Calculations on CsHNaP (P3m1, no. 156) (at 2 GPa) with DD-r2SCANH yield a computed band gap of 2.97 eV.
Calculations on Ag4CuPt (C2/m, no. 12) with GGA-PBEsol yield a lowest optical phonon at the zone centre (negative if imaginary) of 66.10 cm⁻¹.
With r²SCAN, we obtain for MgN4SrTi2 (P4mm, no. 99) a computed band gap of 1.19 eV.
Calculations on InMoO4 (Cmmm, no. 65) with DFT-LDA yield a lowest optical phonon at the zone centre (negative if imaginary) of 44.42 cm⁻¹.
Calculations on Pt4S2Se5Te (P3m1, no. 156) (+1% biaxial strain in the (0001) plane) with r2SCAN+D3(BJ) yield a volume of 20.8 Å³/atom.
As measured, CuAlTe2 (I-42d) at ambient pressure has a band gap of 2.18 eV (single crystal, 80 K, absorption edge from transmission and reflection). With DFT-LDA, we obtain for CuAlTe2 (copper aluminum ditelluride) (Pm, no. 6) (at 1.5 GPa) a computed smallest direct gap of 0.611 eV.
With HSE, we obtain for YScIn2N4 (P4mm) (+2% biaxial strain in the (001) plane) a lattice constant a of 3.392 Å, a lattice constant c of 9.084 Å, a density of 6.664 g/cm³, a mean distance to the nearest neighbour of 2.224 Å, a shortest distance from Y to its first shell of neighbours of 2.309 Å and a longest distance from Y to its first shell of neighbours of 2.400 Å.
With GGA-PBEsol, we obtain for Fr3At2IBr3Cl3 (Cm) a lowest optical phonon at the zone centre (negative if imaginary) of 24.35 cm⁻¹, a mean electronic relative permittivity of 3.852 and a long-wavelength refractive index (mean over directions) of 1.963.
With r²SCAN, we obtain for Sr2CaInN (P4/mmm) a lattice constant a of 5.320 Å, a lattice constant c of 4.886 Å, a density of 4.133 g/cm³ and a mean distance to the nearest neighbour of 2.764 Å.
With GGA-PBEsol, we obtain for Fr2NaTlF6 (Fm-3m) a mean electron effective mass of 0.60 m_e.
Calculations on PdSn2 (I4/mcm, no. 140) with MS1 yield a density of states within about 0.2 eV of the Fermi level of 0.397 states/eV per atom.
With GGA-PBEsol, we obtain for Pd3Si (C2/m) a phonon-limited resistivity at 300 K of 23.3 μΩ cm.
When PtSi (Pnma) is measured, the formation enthalpy is -120 kJ/mol (298.15 K). Calculations on PtSi (platinum silicide) (P4/nmm, no. 129) with SCAN (remark: doubtful: it includes the strain energy of another functional's geometry) yield a formation energy of -0.76 eV/atom.
Experimentally, AlAs (F-43m) at ambient pressure has a band gap of 2.15 eV (300 K). With r²SCAN, we obtain for wurtzite aluminum arsenide (at 1 GPa) a computed band gap of 2.12 eV.
With GGA-PBEsol, we obtain for AlInPdRu (F-43m, no. 216) a lowest optical phonon at the zone centre (negative if imaginary) of 153.7 cm⁻¹.
Calculations on Li4AgAu3O4 (C2/m) with WC (remark: doubtful: it includes the strain energy of another functional's geometry) yield a formation energy of -0.90 eV/atom.
Calculations on LaYAgMg (P4mm) with GGA-PBEsol yield a formation energy of -0.18 eV/atom.
Calculations on MoTi5 (P-3m1, no. 164) with r²SCAN yield a resistivity times mean free path, ρλ (along c) of 7.387 10⁻¹⁶ Ω m².
With r²SCAN, we obtain for GaInYZr (P4mm, no. 99) (on the lattice of ScZrInGa) (remark: doubtful) a mean Fermi velocity of 3.340 10⁵ m/s.
Experimentally, S (Fddd) has a volume of 25.32 Å³/atom (diffraction). Calculations on S (sulfur) (P3_221, no. 154) with r2SCAN+D3(BJ) yield a volume of 24.0 Å³/atom.
With r²SCAN, we obtain for Al2BaGaMg (F222, no. 22) a lattice constant a of 6.526 Å, a lattice constant b of 6.525 Å, a lattice constant c of 11.64 Å, a density of 3.824 g/cm³, a mean distance to the nearest neighbour of 2.895 Å and a mean distance from Ga to its 4 nearest neighbours of 2.790 Å.
With GGA-PBEsol, we obtain for Ba2Ca6La3Sr (I4mm, no. 107) (+1.5% biaxial strain in the (110) plane) a volume of 43.1 Å³/atom.
With GGA-PBEsol, we obtain for Na3LiB2F10 (C2/m) a bulk modulus of 28 GPa.
With HSEsol, we obtain for SSnY2 (R-3m, no. 166) (on the lattice of Y2GeS) a computed band gap of 0.00 eV.
Calculations on Hf3Si4V (Pmmm, no. 47) with HSE yield a volume of 16.5 Å³/atom.
In the lab, GeTe (R3m) shows a shear modulus of 20 GPa (resonant ultrasound spectroscopy at room temperature) and a Young's modulus of 50.9 GPa (resonant ultrasound spectroscopy at room temperature). Calculations on α-GeTe (R3m) with PET-OMAD-S (machine-learned potential) yield a shear modulus (Hill average) of 26.66 GPa, a Young's modulus (Hill average) of 65.39 GPa, an elastic constant C11 of 87.02 GPa, an elastic constant C12 of 20.18 GPa, an elastic constant C13 of 27.89 GPa and an elastic constant C33 of 45.76 GPa.
With r²SCAN, we obtain for Ba2Cl2HgO2 (C2/m, no. 12) a computed smallest direct gap of 4.452 eV.
With r²SCAN, we obtain for Ag4GeSe6Si (Cm, no. 8) a computed band gap of 0.00 eV.
With HSE, we obtain for GeMg2O8Sn2 (C2, no. 5) a computed band gap of 4.36 eV.
With PET-OMat-S (machine-learned potential), we obtain for AlPt (P4/mmm) a highest zone-centre vibration of the computed cell of 273.0 cm⁻¹.
Calculations on Hf2NbO8Sn (Cmm2, no. 35) with PET-OMat-S (machine-learned potential) (remark: without LO-TO splitting) yield a highest zone-center phonon frequency of 741 cm-1.
Calculations on InSbS3 (C2/m) with PET-OMAD-S+D3(BJ) (machine-learned potential) yield a formation energy of -0.48 eV/atom.